First-principles data

compound	space group	measured	functional	calculated band gap [eV]
Ag2S3	Fdd2	-	hybrid DFT (HSE06)	1.7
orthorhombic Sr3V2H2O5	Immm, No. 71	-	hybrid DFT (HSE06)	2.6
NiIrO4	Cmmm	-	hybrid DFT (HSE06)	0.7
CrPaGe2O8	I-4m2	-	hybrid DFT (HSE06)	3.1
rhombohedral GaAlAsP	R3m, No. 160	-	GW (G₀W₀@r²SCAN)	2.4
monoclinic CsAg2Sc3Te6	C2/m, No. 12	-	hybrid DFT (HSE06)	0.9
monoclinic Fe5RuAl6	P2/m, No. 10	-	DFT (r2SCAN)	0.0
monoclinic Tl2Cu2UTe4	C2/m, No. 12	-	hybrid DFT (HSE06)	1.1
MnIn2Ti2S6	C2/m	-	hybrid DFT (HSE06)	0.2
rhombohedral MnCr2SnO6	R3, No. 146	-	hybrid DFT (HSE06)	3.3
Cs4ThMo4O16	P2/c	-	DFT (r2SCAN)	4.1
K2Na4BiSb	P-6m2	-	hybrid DFT (HSE06)	0.5
orthorhombic SrLaCuGe3	Fmmm, No. 69	-	DFT (r2SCAN)	0.0
monoclinic Np2Mo3Si4	P2_1/c, No. 14	-	DFT (r2SCAN)	0.0
orthorhombic Fe2Pd7	Fmmm, No. 69	-	DFT (r2SCAN)	0.0
monoclinic Ba2RhAg	P2_1/m, No. 11	-	DFT (r2SCAN)	0.0
monoclinic Pu2N2F	C2/m, No. 12	-	hybrid DFT (HSE06)	0.5
trigonal BaAg2S2	P-3m1, No. 164	-	hybrid DFT (HSE06)	2.0
Na2PbGeBr6	R3	-	r²SCAN+rVV10	2.6
Sr2ZnBiAs	Cmc21	-	hybrid DFT (HSE06)	0.6
Ca3VI8	R-3m	-	hybrid DFT (HSE06)	3.9
orthorhombic Fe2Mo3O8	Cmc2_1, No. 36	Fe2Mo3O8 (polar hexagonal A2Mo3O8 (kamiokite type), P63mc): band gap = 1.0 eV (single crystal, optical transmittance)	hybrid DFT (HSE06)	1.9
monoclinic Ba2Au3In2	C2/m, No. 12	-	DFT (r2SCAN)	0.0
monoclinic Zr2NiBi	P2_1/m, No. 11	-	DFT (r2SCAN)	0.0